Computed values

| compound | symmetry | system | measured | method | remark | result |
|---|---|---|---|---|---|---|
| SnSe2 | I-42d | - | SnSe2 (trigonal, P-3m1): band gap = 0.97 eV (indirect) | HSE06 hybrid DFT | - | calculated band-gap energy 2.20 eV |
| AlSb | P42/mnm | - | AlSb (zincblende, F-43m): refractive index = 3.4 (300 K) | PBEsol+D3(BJ) | - | lowest photon energy hν with α ≥ 10 μm⁻¹ 2.143 eV; spectral reflectance at 589 nm 41.23 %; index of refraction at 589 nm 4.552; k at 589 nm 0.396; index of refraction at 193 nm 0.712; k at 193 nm 2.212 |
| HfPdNiAl | #216 | - | - | DFT-LDA | - | average DOS within approximately ±0.4 eV of the Fermi level 0.602 states/eV per atom |
| Pb2Mg2Sn2Te3Se3 | Pc | 2 + 2 superlattice | - | PET-OMat-S (machine-learned potential) | - | bulk modulus 37 GPa |
| Zr2NbVC2N2 | Pmm2 | 1 + 1 superlattice | - | DFT (PBEsol) | - | formation energy per atom -1.06 eV per atom |
| ZrNiAuAl | #164 | - | - | PET-OMat-S (machine-learned potential) | - | elastic stiffness c44 56.59 GPa; Poisson's ratio (Voigt–Reuss–Hill average) 0.325; longitudinal sound speed in the polycrystalline material 4.763 km s⁻¹; polycrystalline shear wave velocity 2.424 km s⁻¹; Debye temperature (elastic) 316.1 K |
| zinc-blende CdSe | #216 | - | CdSe (P63mc): volume = 28.05 Å³/atom (diffraction) | CHGNet 0.3.0 (machine-learned potential) | - | volume 29.9 Å3/atom |
| ZrTi$_{2}$NiSi$_{4}$ | #6 | - | - | LAK | doubtful: it includes the strain energy of another functional's geometry | formation energy per atom -0.46 eV per atom |